First-principles data

crystal; space group; measured; theory; volume [Å³/atom]
brookite TiO2; Pbca; volume 10.72 Å³/atom (diffraction); DFT (r2SCAN); 10.7